Simulation summary

crystal & space group & system & functional & remark & result & lab value \\
\hline
AgMg & R$\bar{3}$m, No. 166 & (0001) biaxial strain, ε = -4.5% & PBEsol & - & V/N 17.0 A^3/atom & unstrained AgMg (Pm-3m): volume = 18.16 Å³/atom (diffraction) \\
α-PbF$_2$ & Pnma, No. 62 & (010) biaxial strain, ε = +1% & PBEsol & - & ε(0) 37.2 & unstrained PbF2 (cubic, Fm-3m): static permittivity = 29.3 \\
ordered Mg$_{0.5}$Zn$_{0.5}$O & P4/mmm, No. 123 & -4.5% uniaxial deformation along [100] & PBEsol & - & elastic strain energy 17.41 meV/atom; uniaxial stress (+ tensile, − compressive) -13.19 GPa & - \\
ordered Ge$_{0.5}$Si$_{0.5}$O$_2$ & P2$_1$, No. 4 & (001) biaxial strain, ε = +3% & PET-MAD-S 1.6 (machine-learned potential) & - & V/N 15.3 A^3/atom & - \\
monoclinic WO$_3$ & P2$_1$/c, No. 14 & (100) biaxial strain, ε = -1.2% & PBEsol & - & theoretical lowest direct band-gap energy E$_{dir}$ 1.427 eV & unstrained WO3 (P21/c): smallest direct gap = 3.5 eV (direct optical gap, photoelectrochemical) \\
ordered LiTa$_{0.5}$Nb$_{0.5}$O$_3$ & R$\bar{3}$, No. 148 & -0.75% uniaxial deformation along [0001] & PBEsol & - & theoretical lowest direct band-gap energy E$_{dir}$ 2.973 eV & - \\
γ-Zn$_3$P$_2$O$_8$ & - & -1% uniaxial deformation along [010] & PBEsol & - & electron effective mass 0.43 m0 & - \\
GaS & - & 2D form, in-plane ε$_{xx}$ = ε$_{yy}$ = +4.5% & LDA & - & CBM depth below vacuum 5.02 eV & - \\
Ga$_2$Te$_5$ & I4/m, No. 87 & - & HSE06@PBE & - & theoretical lowest direct band-gap energy E$_{dir}$ 1.248 eV & Ga2Te5 (I4/m): smallest direct gap = 1.36 eV (film, optical absorption corrected for scattering) \\
WSSe & P$\bar{3}$m1, No. 164 & +1.2% uniaxial deformation along [1$\bar{1}$00] & GFN1-xTB (tight binding) & without LO-TO splitting & ω$_{max}$(Γ) 423 cm^-1 & WSSe (Janus 2H-type monolayer, P3m1): highest zone-centre phonon = 420 cm⁻¹ (monolayer, 298 K, Raman) \\
NbWCSi & R3m, No. 160 & - & SevenNet-l3i5 (machine-learned potential) & - & formation energy per atom -0.27 eV per atom & - \\
Ta2O5 & C2/m & +1.6% uniaxial strain along [010] & HSE06@PBE & - & theoretical lowest direct band-gap energy E$_{dir}$ 5.069 eV & unstrained Ta2O5 (Amm2): band gap = 4.0 eV (powder, diffuse reflectance) \\
In2GaAlSb4 & Pmm2 & +2% uniaxial strain along [010] & LDA & - & longest Sb–X distance (X = first-shell neighbor) 2.792 angstrom; mean strain normal to the load axis -0.546 % & - \\
CdZn5O6 & Cm & +2.4% biaxial strain in the (100) plane & PBE0@PBE & - & theoretical electronic band gap 2.66 eV & - \\
Fe$_2$Ti$_4$O & C2/m, No. 12 & - & PBE & doubtful & minimum distance from Fe to its nearest neighbors 1.926 angstrom; longest Fe–X distance (X = first-shell neighbor) 1.926 angstrom & - \\
W3MoS3Se5 & Cm & +0.8% biaxial strain in the (100) plane & GFN1-xTB (tight binding) & - & elastic strain energy 1.466 meV/atom; average in-plane stress (tensile positive) 1.574 GPa & - \\